MnCoGe in P4/nmm by PBE -> max. atomic moment 3.26 Bohr magnetons, magnetization 0.00 T, unsigned degree of spin polarisation at EF 0.0 %, E(lowest non-FM order) − E(FM) -21 meV per magnetic atom; vs measured: MnCoGe (TiNiSi type, Pnma): saturation moment per atom = 1.38 μB; MnCoGe (hexagonal Ni2In-type, P63/mmc): ordered moment = 2.4 μB (for Mn, NMR)
Cs2MnTe2 in Ibam by PBE -> max. atomic moment 4.11 Bohr magnetons, magnetization 0.00 T, E(lowest non-FM order) − E(FM) -145 meV per magnetic atom
Co2OCl2 in I-4m2 by r2SCAN+rVV10 -> max. atomic moment 2.29 Bohr magnetons, magnetization 0.00 T, E(lowest non-FM order) − E(FM) -109 meV per magnetic atom
Fe2InSn3 in Fmm2 by PBE -> max. atomic moment 2.00 Bohr magnetons, magnetization 0.00 T, unsigned degree of spin polarisation at EF 0.0 %, E(lowest non-FM order) − E(FM) -29 meV per magnetic atom
CsMnF4 in P1 by r2SCAN+U (remark: the magnetic order is undecided) -> max. atomic moment 3.26 Bohr magnetons, magnetization 0.39 T, E(lowest non-FM order) − E(FM) 0.0 meV per magnetic atom; vs measured: CsMnF4 (P4/n): ordered moment = 4 μB (for Mn, 2.2 K, neutron powder diffraction)
Ti7AlH2 in P4/mmm by r2SCAN -> max. atomic moment 0.43 Bohr magnetons, magnetization 0.09 T, unsigned degree of spin polarisation at EF 5 %, E(lowest non-FM order) − E(FM) 8 meV per magnetic atom
ThMn12-type YFe12 in I4/mmm by PBE -> max. atomic moment 2.54 Bohr magnetons, magnetization 1.80 T, unsigned degree of spin polarisation at EF 16 %, E(lowest non-FM order) − E(FM) 75 meV per magnetic atom
Hf2FeCoAs2 in I-42d by PBE -> max. atomic moment 0.88 Bohr magnetons, magnetization 0.11 T, unsigned degree of spin polarisation at EF 85 %, E(lowest non-FM order) − E(FM) 21 meV per magnetic atom